First-principles data

ZrPd6Au (space group P4/mmm) by PBEsol → E_form -0.5 eV/atom
Pt2Sc7Te2 (space group Imm2) by r²SCAN+rVV10 → E_form -1.1 eV/atom
Lu2CaO4 (space group Cmcm), (110)-oriented surface by r2SCAN → E_surf 1.4 J/m2
NaLuS2 (space group R-3m) by HSE06 → theoretical lowest direct bandgap 4.34 eV
Ta2MgN4 (space group Cmcm), C interstitial (C_i) by the study of a defect (r²SCAN, against HSE06's band edges) → defect formation energy at mid-gap under the most favorable growth conditions -0.56 eV, interstitial E_f at E_F = E_g/2 (elemental chemical potential) -0.56 eV
Sn8Zn7CuAg16Te8S24 (space group Cm), (010)-oriented surface by r²SCAN+rVV10 → E_surf 0.6 J/m2
GaYBa2Te5 (space group Cmc2_1), (112)-oriented surface by r2SCAN → E_surf 0.5 J/m2
La2Te2S (space group Cmc2_1), (023)-oriented surface by r²SCAN+rVV10 → E_surf 0.7 J/m2
ScC (space group Pnma), neutral missing C atom (v_C) by r2SCAN → E_vac (most electronegative element) 1.75 eV, change in net magnetic moment per vacancy 0.00 μ_B
NiAs-type VP, (10-10)-oriented surface by r²SCAN+rVV10 → workfunction 4.9 eV
Li5Ga4 (space group P-3m1) by r2SCAN → net spin moment 0.0 μB per atom
Pt3Sc2Sr (space group Pnma), slab: large by r2SCAN (remark: +1.35 eV on another face) → r2SCAN-calculated adsorption energy E_ads for OOH 1.58 eV
Cu2CdSnSeS3 (space group Cm) by r2SCAN → energy cost of the most favourable interchange of two atoms of different species 0.24 eV
MnRhAs (space group P-62m) by r2SCAN → volume 15 Å³ per atom; vs measured: volume 15.02 Å³/atom (diffraction)
Na3BN2 (space group P2_1/c) by r2SCAN → net spin moment 0.0 μB per atom
SnGdSbO6 (space group P312) by r2SCAN → theoretical bandgap 3.8 eV